Calculated properties

perovskite calcium stannate, (100) facet, 5.7 Å thin film by HISS+SOC -> ionization potential (IP) 7.3 eV [measured: CaSnO3 (Pnma): ionisation energy 8.305 eV (film, 12 nm, in situ UPS)]
Hf₂ZrSe₆ (hafnium zirconium selenide) (C2/m, No. 12), two-dimensional crystal, 2 layers thick by r2SCAN+D3(BJ) (remark: doubtful) -> electron effective mass 0.40 m_0
Ti3GaC (C2/m), (110) surface, 11.8 Å film by r2SCAN -> mean density of states in a window of roughly ±0.2 eV centred on EF 0.708 states/eV per atom
scheelite-type strontium tungstate, Lu_Sr defect, 25% Lu-doped by PBEsol -> total spin magnetic moment of the cell 0.987 μB
Ti-Co-In compound Ti₂CoIn (P1̄, No. 2), Fe_Co defect, 1/6 substitution by r2SCAN -> lattice parameter a 3.137 angstrom, cell length b 6.364 angstrom, c 6.941 angstrom, avg. dopant–NN distance (9 neighbors) 2.547 angstrom, relative change in mean atomic volume 0.056 %
MgTi₄N₅ (magnesium titanium nitride) (Immm, No. 71), (010) facet, 4.2 Å thin film by HSE06 -> mean density of states in a window of roughly ±0.2 eV centred on EF 0.216 states/eV per atom
CdHgSSe (P3m1), (11-20) surface, 8.5 Å film by HSE06 -> ionization potential (IP) 6.3 eV
Y2Pt4NiAl3 (P-4m2) by r2SCAN+SOC -> mean density of states in a window of roughly ±0.4 eV centred on EF 0.543 states/eV per atom